{"formula": "Ga₅InP₄Sb₂", "sg": "P3m1", "xc": "MS1", "V/N [Å³ per atom]": 24.2}
{"formula": "rutile VO2", "sg": "P42/mnm", "xc": "PET-OMat-S (machine-learned potential)", "remark": "doubtful: it relaxed to a cell whose proportions differ from the given one's by over 8%", "V/N [Å³ per atom]": 10.3, "experimental value": "volume 9.77 Å³/atom (diffraction)"}
{"formula": "C₅N₄", "sg": "R3c", "xc": "BEEF-vdW", "V/N [Å³ per atom]": 16.3}
{"formula": "CsCrS₂", "sg": "Immm", "case": "spin-unpolarized", "xc": "r²SCAN", "V/N [Å³ per atom]": 28.7}